{"compound": "Ni6AuAg3In2", "space_group": "P3m1", "method": "LAK", "remark": "doubtful: it includes the strain energy of another functional's geometry", "formation energy per atom [eV atom⁻¹]": 0.20}
{"compound": "KHI2", "space_group": "I4/mcm", "method": "AM05", "compression modulus [GPa]": 8}
{"compound": "FeCo4Ni8(110) surface", "space_group": "C2/m", "system": "9.5 Å film", "method": "PBEsol", "net spin moment [Bohr magnetons per atom]": 1.15}
{"compound": "ZrTe3", "space_group": "P2_1/m", "system": "sheet, 3 layers", "method": "HISS", "remark": "doubtful", "electron work function [eV]": 5.02}
{"compound": "α-LiBi", "system": "Ge dopant on a Bi site, 1 in 16", "method": "SCAN", "remark": "doubtful: it includes the strain energy of another functional's geometry", "substitution energy E_sub [eV]": 0.68}
{"compound": "Pt8Cu", "space_group": "I4/mmm", "system": "neutral H interstitial, 27-atom cell", "method": "HSE06", "electronic DOS in a window of about ±0.4 eV centered on the Fermi energy [states/eV per atom]": 0.748}
{"compound": "Pd5SnSe2", "space_group": "I4/mmm", "method": "r²SCAN+D3(BJ)", "calculated electronic band gap [eV]": 0.00}
{"compound": "Y3Au2Ag3", "space_group": "P-62m", "system": "(10-10) surface, 12.8 Å film", "method": "r2SCAN", "electronic DOS in a window of about ±0.2 eV centered on the Fermi energy [states/eV per atom]": 0.752}
{"compound": "In6AlP7", "space_group": "R3m", "system": "Pb substituting for In (site 2 of 6), 1 in 18", "method": "PBEsol", "remark": "doubtful: it relaxed to a cell whose proportions differ from the given one's by over 8%", "total spin moment per cell [μB]": 0.241, "maximum spin magnetic moment on a single atom [μB]": 0.030}
{"compound": "WSeTe", "space_group": "Pmmn", "method": "HISS", "calculated largest energy gap near the Fermi level [eV]": 1.348, "calculated energy separation between the highest filled and lowest empty states [eV]": 1.348}
{"compound": "Sc2FeAu", "space_group": "P4/mmm", "method": "BLYP", "electronic DOS in a window of about ±0.4 eV centered on the Fermi energy [states/eV per atom]": 0.624}
{"compound": "Fe3Ge", "space_group": "Fm-3m", "method": "r2SCAN", "electronic DOS in a window of about ±0.4 eV centered on the Fermi energy [states/eV per atom]": 0.781, "spin polarization near EF [%]": -51.03, "maximum spin magnetic moment on a single atom [μB]": 2.705, "experiment": "Fe3Ge (Pm-3m): ordered moment = 2.2 μB (for Fe, by magnetisation measurements)"}
{"compound": "Ti2MoAu", "space_group": "Fm-3m", "system": "neutral Au on the Ti site, 32-atom cell", "method": "r²SCAN-L", "electronic DOS in a window of about ±0.4 eV centered on the Fermi energy [states/eV per atom]": 0.809}
{"compound": "Ta2NbFe9", "space_group": "R-3m", "system": "neutral Fe vacancy (site 2 of 3), 36-atom cell, from the pure elements", "method": "r2SCAN", "formation enthalpy [eV]": 2.04}
{"compound": "TiZnIn2", "space_group": "P4/mmm", "system": "Cd dopant on a Zn site, 1 in 8", "method": "PET-OMAD-S (machine-learned potential)", "substitution energy E_sub [eV]": 0.19}
{"compound": "K3TiCl6", "space_group": "R-3", "method": "HSE06", "maximum spin magnetic moment on a single atom [μB]": 0.880}
{"compound": "Ba2MgZn3Si4", "space_group": "P-4m2", "method": "r²SCAN+SOC", "electronic DOS in a window of about ±0.4 eV centered on the Fermi energy [states/eV per atom]": 0.239}
{"compound": "Ti3Cu3O", "space_group": "Fd-3m", "method": "LDA", "remark": "doubtful: the average over energy may be far from the value at the Fermi level itself, and can even change the other way", "electronic DOS in a window of about ±0.4 eV centered on the Fermi energy [states/eV per atom]": 0.915}
{"compound": "Ca5Ge3H", "space_group": "Fmmm", "system": "Bi dopant on a Ge site (9-fold site), 1 in 12", "method": "PET-MAD-S 1.6 (machine-learned potential)", "substitution energy E_sub [eV]": -0.53}
{"compound": "Ba2N6BrCl", "space_group": "Pm", "method": "LDA", "remark": "doubtful: it includes the strain energy of another functional's geometry", "mixing energy relative to BaN3Cl and BaN3Br in the P21/m structure [meV per atom]": 4.309}
{"compound": "KPbIrH6", "space_group": "P3m1", "system": "neutral Pb vacancy, 72-atom cell, from the pure elements", "method": "r2SCAN", "formation enthalpy [eV]": 2.38}
{"compound": "WPt6Au", "space_group": "P4/mmm", "method": "HSE06", "electronic DOS in a window of about ±0.4 eV centered on the Fermi energy [states/eV per atom]": 0.507}
{"compound": "TiV", "space_group": "P4/nmm", "method": "MEAM (force field)", "Hill-averaged shear modulus GH [GPa]": 121.2, "VRH Young's modulus [GPa]": 279.9, "single-crystal elastic constant C11 [GPa]": 309.1, "single-crystal elastic constant C12 [GPa]": 67.17, "single-crystal elastic constant C13 [GPa]": 24.28, "single-crystal elastic constant C33 [GPa]": 365.6}
{"compound": "CsCrTe2", "space_group": "R3m", "system": "neutral Cr on the Te site (site 1 of 2), 28-atom cell", "method": "MS-B86bl", "total spin moment per cell [μB]": 29, "maximum spin magnetic moment on a single atom [μB]": 4.130}